GGA-PBE run on Ni6MnO8 [R-3m, No. 166] finished: volume = 9.7 Å³/atom; vs measured: Ni6MnO8 (Fm-3m): volume = 9.60 Å³/atom (diffraction)
MACE-MPA-0 (machine-learned potential) run on Y2MoN2O2 [P-6m2, No. 187], at 2.5 GPa finished: volume = 14.2 Å³/atom
PET-OMat-S+D3(BJ) (machine-learned potential) run on Pb3ZrTi2O9 [Pmm2], +3% biaxial strain in the (100) plane finished: volume = 14.1 Å³/atom
PBEsol+D3(BJ) run on Bi2Te2S [R-3m, No. 166], +2.4% biaxial strain in the (0001) plane finished: volume = 30.0 Å³/atom; vs measured: unstrained Bi2Te2S (R-3m): volume = 32.29 Å³/atom (diffraction)
RPBE run on ordered ZnS0.5Se0.5 [P3m1, No. 156] finished: volume = 22.7 Å³/atom
PET-OMAD-S (machine-learned potential) run on YGaAlN3 [P21, No. 4] finished: volume = 12.7 Å³/atom
revPBE run on MoAl2 [I4/mmm] finished: volume = 15.7 Å³/atom
GGA-PBEsol run on GaAl2As3 [Cm, No. 8], Cm order with 39% unlike pairs finished: volume = 23.0 Å³/atom
GGA-PBE run on Hf2CoNi3Si4 [C222] finished: volume = 13.6 Å³/atom
PBE+D3(BJ) run on Nb2S3Se [P3m1] finished: volume = 19.3 Å³/atom
PET-OMat-S (machine-learned potential) run on Ce2SnPbO6 [R3, No. 146], +3% biaxial strain in the (0001) plane (remark: doubtful) finished: volume = 18.6 Å³/atom
GGA-PBEsol run on YPb2PS6 [Fm-3m] finished: volume = 21.7 Å³/atom
MACE-MPA-0 (machine-learned potential) run on KRbAu2 [Fm-3m], -1.6% biaxial strain in the (001) plane finished: volume = 33.8 Å³/atom
rev-vdW-DF2 run on SnCd3Se2Te2 [P4mm, No. 99] finished: volume = 26.7 Å³/atom
SevenNet-l3i5+D3(BJ) (machine-learned potential) run on beta-magnesium arsenide finished: volume = 20.5 Å³/atom; vs measured: Mg3As2 (Pn-3m): volume = 22.70 Å³/atom (diffraction)
GGA-PBE run on PtSi [P213] finished: volume = 15.2 Å³/atom; vs measured: PtSi (Pnma): volume = 14.79 Å³/atom (diffraction)
rev-vdW-DF2 run on ordered W0.5Mo0.5Te2 [P-6m2, No. 187], -1.5% biaxial strain in the (0001) plane finished: volume = 24.8 Å³/atom
GGA-PBE run on ordered Na0.5Li0.5CoO2 [P2/m, No. 10] finished: volume = 9.0 Å³/atom
GGA-PBE run on L10 NiPt [P4/mmm, No. 123] finished: volume = 13.4 Å³/atom
r²SCAN+D3(BJ)-ATM run on In4SbN3 [P-43m] finished: volume = 19.4 Å³/atom
GGA-PBEsol run on Pb5C4Ge [R3m, No. 160], at 1.5 GPa finished: volume = 20.3 Å³/atom
PET-OMat-S (machine-learned potential) run on PbGa2H2 [P-3m1, No. 164] finished: volume = 16.3 Å³/atom
GGA-PBEsol run on KTaS3 [R3m], at 4 GPa finished: volume = 21.4 Å³/atom
GGA-PBE run on TbCoHg [Pnma, No. 62] finished: volume = 20.0 Å³/atom